r2SCAN gives ordered Zr$_{0.5}$Ti$_{0.5}$TaSi in No. 38 (pressurized to 3 GPa) a lattice parameter a of 4.473 Å, a b lattice parameter of 3.646 Å, a cell length c of 12.20 Å, a theoretical density of 9.298 g/cm^3, an average nearest-neighbor distance ⟨d$_{NN}$⟩ of 2.592 Å and a shortest Si–neighbor distance in the first coordination shell of 2.533 Å.
WC predicts that omega-Ti has an electronic density of states near the Fermi level (within about 0.2 eV) of 0.957 states/eV per atom, a mean Fermi speed of 2.308 10⁵ m/s and an energy relative to hcp of -13.27 meV/atom.
LDA gives Si$_{2}$GeC in No. 115 an electronic density of states near the Fermi level (within about 0.2 eV) of 0.214 states/eV per atom and a mean Fermi speed of 5.208 10⁵ m/s.
WC gives Al$_{5}$Ta in No. 182 (remark: doubtful) an electronic density of states near the Fermi level (within about 0.4 eV) of 0.470 states/eV per atom.
SCAN predicts that CdTi in No. 166 has an electronic density of states near the Fermi level (within about 0.2 eV) of 0.799 states/eV per atom and a mean Fermi speed of 2.933 10⁵ m/s.
Measurements on TiMgO3 (R-3) find a band gap of 3.7 eV (geikielite). GW (G0W0 from PBEsol) gives ilmenite TiMgO$_{3}$ a calculated lowest direct bandgap of 5.674 eV.
PET-OMAD-S+D3(BJ) (machine-learned potential) gives Ga$_{6}$PAs$_{5}$ in No. 156 a stiffness matrix element C44 of 32.47 GPa, a ν$_{VRH}$ of 0.269, a Vickers hardness predicted by an empirical model of 5.927 GPa, a polycrystalline longitudinal elastic wave velocity v$_{l}$ of 4.848 km s⁻¹, a polycrystalline transverse sound velocity of 2.724 km s⁻¹ and an elastic-constant Debye temperature T$_{D}$ of 324.3 K.
HSE06@PBE predicts that a sheet of PbCl2 has a valence band maximum below the vacuum level of 8.05 eV.
HSE06@PBE gives a sheet of Sb2STe2 (remark: doubtful) a valence band maximum below the vacuum level of 5.77 eV.
PET-OMat-S (machine-learned potential) predicts that ordered Sc$_{0.8}$In$_{0.2}$N in No. 166 (+3% (0001) biaxial strain) has a total energy per atom referenced to zero strain of 27.29 meV/atom and a direction-averaged in-plane stress σ$_{ip}$ (positive for tension) of 11.86 GPa.
When unstrained SmRuSi (P4/nmm) is measured, a = 4.183, c = 6.686 Å (diffraction). PBEsol predicts that SmRuSi in P4/nmm (+0.8% biaxial strain in the (001) plane) has a lattice parameter a of 4.237 Å, a cell length c of 6.628 Å, a theoretical density of 7.801 g/cm^3, an average nearest-neighbor distance ⟨d$_{NN}$⟩ of 2.620 Å, a shortest Ru–neighbor distance in the first coordination shell of 2.406 Å and a longest Ru–neighbour distance in the first coordination sphere of 2.406 Å.
PBE+D3(BJ) predicts that Sn$_{2}$Ba$_{3}$ in No. 96 (-1% [001] uniaxial strain) (remark: doubtful: the k-points may have missed a band edge, or a crossing of bands) has a m$_{e}$* of 1.35 m₀.
PBE predicts that GaAlAsSb in P3m1 (-1.6% uniaxial strain along [0001]) has a mean atomic volume of 26.4 A^3/atom.
PBE+D3(BJ) predicts that Mg4GeBr4 in P-43m (remark: doubtful; without LO-TO splitting) has a highest phonon wavenumber at q = 0 (without LO–TO splitting) of 250 cm-1.
Measurements on unstrained SrTe (Fm-3m) find a smallest direct gap of 3.6 eV (optical spectroscopy). GW (G0W0 from PBE) predicts that NaCl-type SrTe (-3.6% (111) biaxial strain) has a calculated lowest direct bandgap of 3.245 eV.
PBE predicts that Ga$_{2}$Ni$_{7}$Ge$_{2}$ in No. 187 has an E$_{form}$ of -0.29 eV/atom.
PW91 gives a two-dimensional (2D) nanosheet of ScTeCl (uniaxially strained by +2% along a shortest lattice vector, transverse dimensions unchanged) a valence band maximum below the vacuum level of 6.97 eV.
PBE+U gives Mn$_{3}$Rb$_{2}$O$_{7}$ in No. 113 an E$_{form}$ of -1.75 eV/atom.
PBE predicts that Mg$_{3}$SSe$_{2}$ in No. 156 (-0.5% [11$\bar{2}$0] uniaxial strain) has a lowest ω$_{opt}$(Γ) (< 0 if imaginary) of 48.98 cm-1 and a direction-averaged optical dielectric constant of 4.450.
PBE+U predicts that NaKMnF4 in I4mm has a largest local magnetic moment (spin contribution) of 4.694 μ_B.
PBE gives In$_{2}$CaSi$_{2}$ in No. 99 (+2% (001) biaxial strain) (remark: doubtful) an electronic density of states near the Fermi level (within about 0.2 eV) of 0.186 states/eV per atom.
Experimentally, unstrained AlLaO3 (perovskite, R-3c) has a band gap of 5.6 eV. GW (G0W0 from PBE) predicts that cubic AlLaO$_{3}$ (-3% [111] uniaxial strain) has a calculated band gap of 4.75 eV.
r2SCAN gives orthorhombic BaYFe₃O₇ in #35 a largest local magnetic moment (spin contribution) of 3.940 μ_B.
HSEsol gives ZrCrO$_{3}$ in No. 62 (remark: not the ground state) a largest local magnetic moment (spin contribution) of 3.708 μ_B.